Computed values

crystal	symmetry	system	method	remark	result	expt.
cinnabar (HgS)	No. 154	(10-10) biaxial strain, ε = -2.25%	PBE+D3	-	electron band mass 0.72 m_0	unstrained HgS (zinc blende, F-43m): electron mass 0.05 m_e
rhombohedral AlBiO3	No. 160	-	DFT (PBE)	-	E_f -2.08 eV/atom	-
rhombohedral CoIr	No. 166	-	MACE-MPA-0 (machine-learned potential)	-	volume 13.0 A^3/atom	-
orthorhombic CuSbF4	No. 65	at a pressure of 12 GPa	DFT-LDA	-	volume 12.6 A^3/atom	-
hexagonal Ni3LaB2	No. 191	-	MS2	-	DOS within ~0.2 eV of E_F 0.712 states/eV per atom	-
InP	-	-	AM05	-	volume 25.6 A^3/atom	volume 25.41 Å³/atom (diffraction)
orthorhombic PbSi2Ge3	No. 21	-	DFT (PBE)	-	E_f 0.17 eV/atom	-
triclinic Al2GaInS5O	No. 1	(001) biaxial strain, ε = -1.5%	DFT (PBEsol)	-	electron band mass 0.21 m_0	-
WGe2	I4/mmm	+0.5% biaxial strain in the (100) plane	CHGNet 0.3.0 (machine-learned potential)	-	lowest ω_opt(Γ) (< 0 if imaginary) 72.36 1/cm	-
R8 Si	R-3	-	DFT (PBE)	doubtful: it includes the strain energy of another functional's geometry	ΔE relative to Ia-3 2.06 meV atom⁻¹	-
trigonal Zn2MgO3	No. 156	(0001) biaxial strain, ε = +0.75%	PET-OMat-S (machine-learned potential)	-	strain energy 0.893 meV atom⁻¹; average of the two in-plane principal stresses (tension taken as positive) 1.532 GPa	-
hexagonal ZnCdK2As2	No. 187	-	PET-MAD-S 1.6 (machine-learned potential)	doubtful: the cell is unstable against strain in DFT	K_0 34 GPa	-
trigonal SnSi2Ge3	No. 156	-	r2SCAN meta-GGA	-	K_0 71 GPa	-
hexagonal MnNBr	No. 187	using the ReNBr cell parameters	rVV10	-	DOS within ~0.2 eV of E_F 0.793 states/eV per atom; spin polarization around the Fermi energy 24.66 %; maximum local spin moment 3.017 Bohr magnetons	-
trigonal Cu5Pt	No. 164	-	r2SCAN meta-GGA	doubtful: it includes the strain energy of another functional's geometry	E_f -0.03 eV/atom	-
hexagonal HfSSe	No. 187	-	r2SCAN meta-GGA	doubtful: it includes the strain energy of another functional's geometry	E_f -1.45 eV/atom	-
tetragonal ZrHf3O8	No. 115	(100) plane strained biaxially by +3%, remaining dimensions unchanged	DFT (PBEsol)	-	strain energy 22.27 meV atom⁻¹; average of the two in-plane principal stresses (tension taken as positive) 10.29 GPa	-
orthorhombic Al8Cu2PtRu	No. 21	(001) biaxial strain, ε = -1.5%	DFT-LDA	-	volume 14.6 A^3/atom	-
tetragonal NbZrN2	No. 123	uniaxial strain ε = -2% along [110]	DFT (PBE)	-	DOS within ~0.2 eV of E_F 0.443 states/eV per atom; strain energy 8.337 meV atom⁻¹; uniaxial stress (tension positive) -12.26 GPa	-
trigonal Cd2MgTe3	No. 156	-	PET-OMat-S+D3(BJ) (machine-learned potential)	-	volume 34.1 A^3/atom	-
α-NaOH	Cmcm	-1.5% uniaxial strain along [100], other dimensions held	LAK	doubtful: the cells may differ in a second way, such as a distortion that only some of them made, so their differences needn't come from the stated change	directionally averaged hole effective mass (harmonic mean) 1.462 m_0; uniaxial stress (tension positive) -1.472 GPa	-
tetragonal TiZrSn2O6	No. 99	-	DFT-LDA	-	directionally averaged hole effective mass (harmonic mean) 0.450 m_0	-
orthorhombic CuInO	No. 67	-	revTPSS	-	DOS within ~0.4 eV of E_F 0.174 states/eV per atom	-
SnZn4SeTe4	R3m	-	PET-OMAD-S (machine-learned potential)	-	volume 24.7 A^3/atom	-
Ag5NiSn2	Pmmn	-0.8% biaxial strain in the (100) plane	DFT (PBEsol)	-	cell parameter a 4.692 Å; lattice parameter b 5.700 Å; c 10.19 Å; theoretical density 10.18 g/cm3; mean distance to the closest neighbouring atom 2.804 Å; d_min(Ag–first shell) 2.796 Å	-
monoclinic Ag2Co2MnMg	No. 11	uniaxial strain ε = -1.5% along [001]	DFT (PBEsol)	-	longest Mg–neighbour distance in the first coordination sphere 2.768 Å; mean ε_trans 0.639 %	-
Sn2CGe	Pmn21	at 2 GPa	DFT-LDA	-	DOS within ~0.2 eV of E_F 0.070 states/eV per atom	-
cubic InN	-	-	DFT (PBE)	without LO-TO splitting	maximum zone-center phonon frequency (no LO-TO splitting) 436 1/cm	InN (F-43m): highest zone-centre phonon 457 cm⁻¹ (film, Raman scattering)
cubic LiMn	No. 221	-	r2SCAN meta-GGA	-	maximum local spin moment 4.224 Bohr magnetons	-
Pt2Pd2GeSi3	Pm	-	rSCAN	doubtful: it includes the strain energy of another functional's geometry	E_f -0.53 eV/atom	-
orthorhombic Ga2In6Te7S	No. 38	-	HSE06 hybrid DFT	-	calculated VBM–CBM gap 0.37 eV	-
trigonal ZnBeSeTe	No. 156	(0001) biaxial strain, ε = +3%	GLLB-SC	-	directionally averaged hole effective mass (harmonic mean) 0.331 m_0	-